Computed values

| crystal | space group | theory | remark | cell volume per atom [Å³/atom] | experiment |
|---|---|---|---|---|---|
| TiSnSi2O8 | P3m1, #156 | DFT (PBEsol) | - | 21 | - |
| Al5InAs6 | P31m, #157 | GFN1-xTB (tight binding) | - | 22 | - |
| B2Al2AsPSb2 | R3m, #160 | DFT (PBEsol) | - | 20 | - |
| Ge2SnSiO8 | Immm, #71 | MACE-MPA-0 (machine-learned potential) | - | 10 | - |
| B4SbP3 | P-43m, #215 | DFT (r2SCAN) | - | 13 | - |
| GdRuPdSi2 | I-4m2, #119 | SevenNet-l3i5 (machine-learned potential) | - | 17 | - |
| Mn (manganese) | Fm-3m, #225 | DFT (PBEsol) | doubtful | 10 | Mn (I-43m): volume 12.21 Å³/atom (298 K, diffraction) |
| 211 MAX phase Ti2AlC | - | DFT (PBE) | - | 14 | - |